First-principles data

HSE06 predicts that hexagonal MgIn2N2 in P63/mmc, no. 194 has a computed least direct gap of 1.21 eV.
HSE06 predicts that orthorhombic Ag2S3 in Fdd2, no. 43 has a computed least direct gap of 2.00 eV and a computed band gap with spin-orbit coupling of 1.97 eV.
HSE06 gives orthorhombic As2Se2S in Pnma, no. 62 a computed least direct gap of 1.19 eV and a computed band gap with spin-orbit coupling of 1.04 eV. When As2Se2S (amorphous) is measured, the optical gap is 1.62 eV (298 K, photon energy where absorption coefficient is about 8 cm-1, optical transmission).
HSE06 gives Na2GeO3 in Cmc21 a computed least direct gap of 5.19 eV and a computed band gap with spin-orbit coupling of 4.97 eV.
r²SCAN predicts that orthorhombic PbHf2O5 in Cmmm, no. 65 has a computed least direct gap of 2.02 eV.
HSE06 predicts that As2Te2Se in R-3m has a computed least direct gap of 0.76 eV.
r²SCAN predicts that Hf3TiO8 in P-1 has a computed least direct gap of 3.36 eV.
HSE06 gives cubic perovskite SrSiO3 a computed least direct gap of 5.53 eV, a computed band gap with spin-orbit coupling of 4.84 eV, a density of 5.59 g/cm³ and an energy above competing phases of 310 meV/atom. Experimentally, SrSiO3 (hexagonal SrSiO3) has a density of 3.65 g/cm³ (single crystal).
HSE06+D3 predicts that MgAl2Se4 in R-3m has a computed least direct gap of 2.26 eV, a computed band gap with spin-orbit coupling of 2.12 eV, a density of 4.08 g/cm³ and an energy above competing phases of 43 meV/atom.
HSE06 gives Li6Nb2O7 in P-1 a computed least direct gap of 1.45 eV.
HSE06 predicts that α-Sn2P2O7 in P21/c, no. 14 has a computed least direct gap of 4.79 eV, a computed band gap with spin-orbit coupling of 4.71 eV, a density of 3.80 g/cm³ and an energy above competing phases of 16 meV/atom. When Sn2P2O7 (amorphous) is measured, the density is 4.009 g/cm³ (288.6 K).
HSE06 predicts that rhombohedral HgCd4Se5 in R3m, no. 160 has a computed least direct gap of 0.98 eV.
HSE06 predicts that hexagonal CsCdP in P63/mmc, no. 194 has a computed least direct gap of 1.07 eV and a computed band gap with spin-orbit coupling of 1.04 eV.
HSE06+D3 gives orthorhombic CuCdGaS3 in C2221, no. 20 a computed least direct gap of 2.04 eV, a computed band gap with spin-orbit coupling of 2.04 eV, a density of 4.69 g/cm³ and an energy above competing phases of 21 meV/atom.
HSE06 gives PbSb2O6-type CaSb2O6 in P-31m a computed least direct gap of 5.24 eV, a density of 5.23 g/cm³ and an energy above competing phases of -98 meV/atom.
r²SCAN+U predicts that trigonal Zn4Ni5Te3O18 in P3, no. 143 has a computed least direct gap of 1.97 eV and a computed band gap with spin-orbit coupling of 1.96 eV.
r²SCAN predicts that monoclinic BaTa6O16 in Cm, no. 8 has a computed least direct gap of 3.59 eV.
HSE06 gives delafossite CuGaO2 in R-3m a computed least direct gap of 3.82 eV and a computed band gap with spin-orbit coupling of 2.45 eV. Experiment gives it a band gap of 2.55 eV (powder, optical absorption). Experiment gives CuGaO2 (Pna21) a band gap of 1.47 eV (powder, diffuse reflectance absorption edge).
rev-vdW-DF2 gives monoclinic GeAs in C2/m, no. 12 a computed least direct gap of 0.23 eV and a computed band gap with spin-orbit coupling of 0.17 eV. In the lab, GeAs (C2/m) shows a band gap of 0.8 eV (monoclinic layered, single crystal, 77 K, scanning tunnelling spectroscopy).
HSE06 predicts that La4Zn3O9 in Pnma has a computed least direct gap of 3.43 eV and a computed band gap with spin-orbit coupling of 3.43 eV.
HSE06 predicts that rhombohedral LaAg3S3 in R-3, no. 148 has a computed least direct gap of 2.25 eV and a computed band gap with spin-orbit coupling of 2.23 eV.
HSE06 gives orthorhombic Sc3BO6 in Cmc21, no. 36 a computed least direct gap of 5.63 eV.
HSE06 gives triclinic PbAuO2 in P-1, no. 2 a computed least direct gap of 1.79 eV.
HSE06 gives matlockite-type PbBrF a computed least direct gap of 3.50 eV.
HSE06 gives orthorhombic Cs2LiVO4 in Cmc21, no. 36 a computed least direct gap of 5.70 eV and a computed band gap with spin-orbit coupling of 5.63 eV. Measurements on Cs2LiVO4 (Cmc21) find an optical gap of 3.7 eV (at an unstated temperature, by diffuse reflectance, on a polycrystalline sample).
HSE06 predicts that orthorhombic InTe2 in Pnnm, no. 58 has a computed least direct gap of 0.24 eV.
HSE06 predicts that orthorhombic Y5Si3N9 in Cmce, no. 64 has a computed least direct gap of 3.04 eV and a computed band gap with spin-orbit coupling of 3.02 eV.
HSE06 predicts that monoclinic Ba2AlSe4 in P21/c, no. 14 has a computed least direct gap of 1.93 eV and a computed band gap with spin-orbit coupling of 1.91 eV.
HSE06 predicts that hexagonal K3Si(NO3)F6 in P63/mmc, no. 194 has a computed least direct gap of 5.60 eV.
HSE06 predicts that rhombohedral MgGa3As3Te in R3m, no. 160 has a computed least direct gap of 1.13 eV.
HSEsol gives monoclinic KBiO2 in C2/c, no. 15 a computed least direct gap of 2.66 eV, a computed band gap with spin-orbit coupling of 2.65 eV, a density of 6.25 g/cm³ and an energy above competing phases of -41 meV/atom.
HSE06 predicts that triclinic RbScHBP2O9 in P-1, no. 2 has a computed least direct gap of 7.08 eV.